Simulation summary

Within r2SCAN meta-GGA, Ta₅AlB₂ (space group I4/mcm, no. 140) is found to have a number of electrons in occupied 5d states per Ta atom of 4.0, a normalized first moment of the occupied Ta 5d projected density of states about E_F of -2.13 eV, a number of electrons in occupied 3p states per Al atom of 2.5, a normalized first moment of the occupied Al 3p projected density of states about E_F of -2.47 eV, a number of electrons in occupied 2p states per B atom of 2.6 and a normalized first moment of the occupied B 2p projected density of states about E_F of -3.35 eV.

SrMnO3 (space group P63mc) was studied in r2SCAN+U shifted to the HSE06 gap, where its n(0) equals 2.15, its ion-clamped dielectric constant equals 4.61, its optical constant n at 589 nm equals 2.23, its optical anisotropy Δn in the long-wavelength limit equals 0.261, its birefringence (λ = 589 nm) equals 0.303 and its ν_d equals 19. Experimentally, SrMnO3 (cubic perovskite, Pm-3m) has an electronic permittivity of 7.6 (ceramic, 300 K, infrared reflectivity above the phonon frequencies).